Simulation summary

- Re2P (space group Pnma): PBEsol volume 13.5 Å³ per atom; vs measured: volume = 13.62 Å³/atom (diffraction)
- alpha-bismuth(III) oxide (space group P21/c): PBEsol volume 16.3 Å³ per atom; vs measured: volume = 16.51 Å³/atom (diffraction)
- tetragonal cadmium diphosphide: r²SCAN+D3 volume 23.0 Å³ per atom; vs measured: volume = 23.04 Å³/atom (diffraction)
- BeI2 (space group I41/acd): HSE06 (remark: it relaxed far from the starting structure) volume 37.7 Å³ per atom; vs measured: volume = 33.01 Å³/atom (diffraction)
- half-Heusler HfPtSn: PBE volume 21.7 Å³ per atom; vs measured: volume = 20.94 Å³/atom (diffraction)
- tetragonal strontium carbide (space group I4/mmm): revPBE+D3 volume 18.9 Å³ per atom; vs measured: volume = 19.09 Å³/atom (diffraction)
- Ba2CoWO6 (space group Fm-3m): BLYP volume 14.1 Å³ per atom; vs measured: volume = 13.30 Å³/atom (diffraction)
- C15 YIr2 (space group Fd-3m): PBEsol volume 17.5 Å³ per atom; vs measured: volume = 17.58 Å³/atom (diffraction)
- chalcopyrite copper gallium sulfide: revPBE volume 19.7 Å³ per atom; vs measured: volume = 18.75 Å³/atom (diffraction)
- β-pyrochlore RbOs2O6: rVV10 volume 14.9 Å³ per atom; vs measured: volume = 14.34 Å³/atom (2 K, diffraction)
- niobium (Nb) (space group Im-3m): HSE06+D3 volume 16.9 Å³ per atom; vs measured: volume = 18.56 Å³/atom (diffraction)
- α-cadmium sulphate: MACE-MPA-0 (a learned potential that was trained on PBE), at its own relaxed structure and not DFT's volume 12.8 Å³ per atom; vs measured: volume = 12.12 Å³/atom (diffraction)
- FeSi-type PtAl: MS2 volume 14.4 Å³ per atom
- hexagonal lanthanum oxysulfide (space group P-3m1): optB88-vdW volume 19.8 Å³ per atom; vs measured: volume = 19.70 Å³/atom (diffraction)
- rock-salt thulium monotelluride (space group Fm-3m), 4f electrons treated as valence: HSE06 volume 33.0 Å³ per atom; vs measured: volume = 27.57 Å³/atom (diffraction)
- α-manganese arsenide (space group P63/mmc): HSE06 volume 18.7 Å³ per atom; vs measured: MnAs (Pnma): volume = 16.73 Å³/atom (diffraction)
- bcc iron (space group Im-3m): OFR2 volume 10.9 Å³ per atom; vs measured: volume = 11.78 Å³/atom (298 K, diffraction)
- iridarsenite (iridium diarsenide): LDA volume 17.1 Å³ per atom; vs measured: volume = 17.34 Å³/atom (diffraction)
- Pd2Al (space group Pnma): r²SCAN0 volume 14.1 Å³ per atom
- Heusler Pd2HfAl: PET-MAD (a learned potential that was trained on r²SCAN), at its own relaxed structure and not DFT's volume 16.2 Å³ per atom
- cubic perovskite lithium barium fluoride: r²SCAN+rVV10 volume 12.4 Å³ per atom
- Bi2Ga4O9 (space group Pbam): r²SCAN0 volume 12.8 Å³ per atom; vs measured: volume = 12.65 Å³/atom (293 K, diffraction)
- NaBaP3O9 (space group P212121): vdW-DF2 volume 14.8 Å³ per atom; vs measured: volume = 14.02 Å³/atom (diffraction)
- Cu2MgSiS4 (space group Pmn21): B3LYP volume 19.8 Å³ per atom; vs measured: volume = 18.83 Å³/atom (293 K, diffraction)